Simulation summary

BCOSc, two-dimensional crystal by HSE03 → computed band gap 1.0 eV
tetragonal strontium zirconium vanadium oxide (Sr₂ZrVO₆) (space group P4/mmm) by PBEsol → computed band gap 0.0 eV
monoclinic TiTaMo₄ intermetallic (space group P2/m) by PBE → computed band gap 0.0 eV
cubic O₄SiTi (space group F4̄3m), at 6 GPa by GW (G0W0 from PBE) → computed band gap 7.2 eV
tetragonal GaO₄P (space group I4̄) by HSE06@PBE → computed band gap 6.7 eV [observed: GaO4P (P3121): band gap = 7.1 eV]
InBP2 (space group P-4m2), +4.5% biaxial strain in the (001) plane by PBEsol → computed band gap 0.0 eV
rhombohedral lanthanum bismuth aluminum oxide (LaBiAl₂O₆) (space group R32) by PBE → computed band gap 2.6 eV
MoVTe4 (space group P-6m2), -1.5% biaxial strain in the (0001) plane by PBEsol → computed band gap 0.0 eV